{"formula": "orthorhombic MnFe(PO4)2", "sg": "Pmc2_1", "xc": "r2SCAN+U", "mean atomic volume [A^3/atom]": 11.4}
{"formula": "monoclinic CsBe2Br5", "sg": "C2", "xc": "r2SCAN+rVV10", "mean atomic volume [A^3/atom]": 28.6}
{"formula": "tetragonal Fr3RhF7", "sg": "P4/mbm", "xc": "DFT (r2SCAN)", "mean atomic volume [A^3/atom]": 21.6}
{"formula": "tetragonal PtAg4Au", "sg": "P4/mmm", "xc": "DFT (r2SCAN)", "mean atomic volume [A^3/atom]": 16.9}
{"formula": "orthorhombic CaLuNi2Al4", "sg": "Amm2", "xc": "DFT (r2SCAN)", "mean atomic volume [A^3/atom]": 17.5}
{"formula": "monoclinic Li2UNp2S6", "sg": "C2/m", "xc": "DFT (r2SCAN)", "mean atomic volume [A^3/atom]": 23.7}
{"formula": "monoclinic LaP3O9", "sg": "Cc", "xc": "DFT (r2SCAN)", "mean atomic volume [A^3/atom]": 16.2, "experiment": "LaP3O9 (C2221): volume = 13.90 Å³/atom (diffraction)"}
{"formula": "orthorhombic BaMgSnS4", "sg": "Fdd2", "xc": "r2SCAN+rVV10", "mean atomic volume [A^3/atom]": 27.3}